First-principles data

formula & space group & case & functional & computed electronic band gap [eV] & experiment \\
\hline
Sc2TiSiO7 & Cm, #8 & - & PBE0 & 6.77 & - \\
PtNiSi2 & Pmc2_1, #26 & (010) surface plane, 22.9 Å film & DFT-LDA & 0.00 & - \\
MgZn2O3 & P3m1, #156 & (11-20) surface plane, 6.5 Å film & r2SCAN+D3(BJ)-ATM & 2.28 & MgZn2O3 (alloy, P63mc): band gap 3.99 eV (film, optical transmission) \\
NbCrN & P4/nmm, #129 & - & vdW-DF-cx & 0.00 & - \\
Li3Ag2 & P4/mmm, #123 & (110) surface plane, 4.5 Å film & r2SCAN meta-GGA & 0.00 & - \\
ordered Ge0.75Sn0.25 & P3m1, #156 & - & PBEsol+D3(BJ) & 0.00 & - \\
zinc-blende InSb & F-43m & (110) surface, 11.7 Å film & r2SCAN meta-GGA & 0.84 & bulk InSb (zincblende, F-43m): band gap 0.18 eV (298 K) \\
Au2GaSn2Bi & P-4m2 & - & RPBE+SOC & 0.00 & - \\